First-principles data

crystal & symmetry & system & theory & remark & result & experiment \\
\hline
β-tin Ge & - & - & vdW-DF & - & near-Fermi-level density of states (DOS, window half-width ≈ 0.2 eV) 0.474 states/eV per atom; Fermi-surface average of vF 11.86 10⁵ m/s & - \\
zinc blende Si0.5Ge0.5 & - & - & DFT-r2SCAN & - & volume 21.5 Å³ per atom & - \\
ZrSnS3Se & P3m1 & +0.75% biaxial strain in the (0001) plane & HSE06@PBE & - & calculated minimum vertical band gap 2.070 eV & - \\
BaCa2PAs & P4mm & - & DFT-PBEsol & doubtful & hole effective mass (harmonic mean over directions) 0.483 mₑ & - \\
ZnMg2O3 & I4/mmm, #139 & - & DFT-HSE06 & - & calculated energy gap 4.26 eV & - \\
Al2LuLaO6 & Pmma, #51 & -2.4% (010) biaxial strain & DFT-PBE & doubtful & hole effective mass (harmonic mean over directions) 1.429 mₑ & - \\
ordered Si0.5Sn0.5 & Imm2, #44 & - & PET-OMAD-S (machine-learned potential) & - & volume 26.7 Å³ per atom & - \\
KLaZrTiO6 & I-4 & +3% biaxial strain in the (001) plane & HSE03 & - & calculated minimum vertical band gap 3.596 eV & - \\
PtGe4 & Ccce, #68 & - & PET-MAD-S 1.6 (machine-learned potential) & - & lowest zone-center optical phonon frequency (negative if imaginary) 79.31 1/cm & - \\
CuO & P42/mmc, #131 & - & PBE+U & - & volume 10.9 Å³ per atom & CuO (C2/c): volume 10.13 Å³/atom (diffraction) \\
bcc W & - & - & EAM (force field) & - & bulk elastic modulus 308 GPa & bulk modulus 310 GPa (bcc) \\
Hf3ZrO8 & P-42m & +1% biaxial strain in the (001) plane & DFT-PBEsol & - & volume 11.0 Å³ per atom & - \\
Ga6P5As & C222, #21 & - & DFT-r2SCAN & - & volume 20.6 Å³ per atom & - \\
TaVO4 & R-3m, #166 & - & DFT-PBE & - & density ρ 8.203 g/cm3; mean nearest-neighbor separation 2.079 angstrom; lattice parameter along the a axis 3.552 angstrom; c-axis length 16.45 angstrom; mean distance between the vanadium site and the 8 closest atoms 2.171 angstrom & - \\
CdZn3O4 & Amm2 & - & PBE+D4 & without LO-TO splitting & highest-frequency Γ mode without LO–TO splitting 567 1/cm & - \\
AlGa5N6 & Cm, #8 & +4.5% (100) biaxial strain & DFT-PBE & - & volume 12.3 Å³ per atom & - \\